DFT results

MgZnCr3O8 [P63mc] by PBE+U => lattice constant a 5.868 Å, lattice constant c 9.515 Å
Ni6AuCu2Sn3 [P-3m1], +2% biaxial strain parallel to (0001) by DFT (PBE) => density of states within about 0.4 eV of the Fermi level 0.556 states/eV per atom
SnGe3Si2N8 [Pm] by DFT (PBE) => volume 12.6 Å³ per atom
SnSiC2 [P3m1], +1.5% axial strain in the [1-100] direction by DFT (PBEsol) => calculated smallest direct gap 1.942 eV
Pb3VMnO8 [R3m] by LDA+U => largest spin moment on one atom 1.859 μB
PbGe2SiS5 [Cm] by MACE-MPA-0 (machine-learned potential) (remark: without LO-TO splitting) => highest zone-center phonon frequency 379 cm⁻¹
CoAgAl2 [P4/mmm], on the lattice of CoCuAl2 by PET-OMat-S (machine-learned potential) => lowest optical phonon at the zone centre (negative if imaginary) 138.0 cm⁻¹
HfZrS2Se2 [P3m1], +2.4% biaxial strain in the (0001) plane by DFT-LDA => hole mass (harmonic mean over directions) 0.480 m_e, energy relative to the unstrained cell 12.47 meV/atom, mean in-plane stress, positive in tension 3.605 GPa
Ba2ZrSnO6 [P4/mmm], +2.4% biaxial strain parallel to (001) by HSE06@PBE => calculated smallest direct gap 3.734 eV [experimental value: unstrained BaZr0.5Sn0.5O3 (alloy, Pm-3m): band gap = 4.2 eV (UV-vis diffuse reflectance at room temperature)]
SrCo3Ni2As3 [Cmcm] by DFT (PBE) => net magnetic moment 0.00 μB per atom
Pb2SnTiO6 [P4mm] by DFT (PBEsol) => elastic Debye temperature 355.9 K
Si3CGe2 [P3m1], -3% biaxial strain parallel to (0001) by GFN1-xTB (tight binding) => calculated band gap 0.00 eV
AgCuCoSn [F-43m], 5 GPa by SevenNet-0 (machine-learned potential) => volume 14.9 Å³ per atom
FeRu [P4/mmm], -1% axial strain in the [100] direction by DFT (PBE) (remark: doubtful; without LO-TO splitting) => highest zone-center phonon frequency 166 cm⁻¹
Bi2FeAlO6 [R3], +0.75% biaxial strain parallel to (0001) by DFT (PBE) => net magnetic moment 0.50 μB per atom
BAl5N5P [P3m1], +2.4% axial strain along [0001] at fixed cross-section by DFT (PBEsol) => hole mass (harmonic mean over directions) 0.392 m_e
WC-type NbN [P-6m2] by DFT (PBE) => elastic constant C33 755.2 GPa, elastic constant C44 207.4 GPa
La2ScAlO6 [R-3] by SevenNet-l3i5 (machine-learned potential) => shear modulus (Hill average) 74.67 GPa, Young's modulus (Hill average) 194.9 GPa, elastic constant C11 286.6 GPa, elastic constant C12 133.8 GPa, elastic constant C13 96.19 GPa, elastic constant C33 277.6 GPa
Sn [Pm-3m], started as R-3m by DFT (PBE) => density 6.689 g/cm³, mean distance to the nearest neighbour 3.089 Å, lattice constant a 3.089 Å, shortest distance from Sn to another atom 3.089 Å [experimental value: Sn (A5, I41/amd): density = 7.3 g/cm³ (298 K)]
disodium metasilicate [Cmc21], -2.4% biaxial strain parallel to (010) by DFT (PBEsol) => longest distance from Si to its first shell of neighbours 1.688 Å, strain normal to the (010) plane 1.996 %
ZrTiN2 [Cmmm] by r2SCAN meta-GGA => volume 10.9 Å³ per atom
BaSnN2C2S2Cl2 [Pm], under biaxial strain of +1.6% in the (001) plane, other dimensions fixed by DFT (PBEsol) (remark: doubtful) => hole mass (harmonic mean over directions) 1.101 m_e
In3GaSe3S [P3m1], +2.4% axial strain in the [11-20] direction by PBE+D3(BJ) (remark: doubtful: the gap is so narrow that the bands may be inverted) => mean electron effective mass 0.07 electron masses
lithium manganese(II) phosphate [R-3] by DFT (PBE) (remark: not the ground state) => largest spin moment on one atom 4.558 μB, energy relative to the Pnma structure 82.70 meV/atom [experimental value: LiMnPO4 (olivine, Pnma): ordered moment = 5.2 μB (for Mn, neutron diffraction)]
Sn3GeSi2N8 [Pm], +3% biaxial strain in the (001) plane by HSE06@PBE => calculated smallest direct gap 2.666 eV
ScGeSbTe4 [I-4m2], +1.5% biaxial strain parallel to (001) by DFT (PBE) (remark: doubtful) => energy relative to the unstrained cell 5.334 meV/atom
Y3Sc2Al2N7 [R3m] by PET-OMat-S (machine-learned potential) => bulk modulus 178 GPa
rock-salt carborundum, under biaxial strain of +3% in the (001) plane, other dimensions fixed by GFN1-xTB (tight binding) => energy relative to the unstrained cell 27.09 meV/atom, mean in-plane stress, positive in tension 14.43 GPa
W3MoO12 [I4mm] by PW91 (remark: doubtful: the gap is so narrow that the bands may be inverted) => hole mass (harmonic mean over directions) 1.595 m_e
CoCuAl2 [Cmme], +3% biaxial strain parallel to (001) by DFT (PBEsol) => density of states within about 0.2 eV of the Fermi level 0.133 states/eV per atom, energy relative to the unstrained cell 24.38 meV/atom, mean in-plane stress, positive in tension 9.922 GPa
RuNb2N3 [P-3m1] by MACE-MPA-0 (machine-learned potential) => lowest optical phonon at the zone centre (negative if imaginary) -204.7 cm⁻¹
TlSbO2 [P4mm], -2.25% biaxial strain parallel to (001) by PBE+D3(BJ) => volume 18.3 Å³ per atom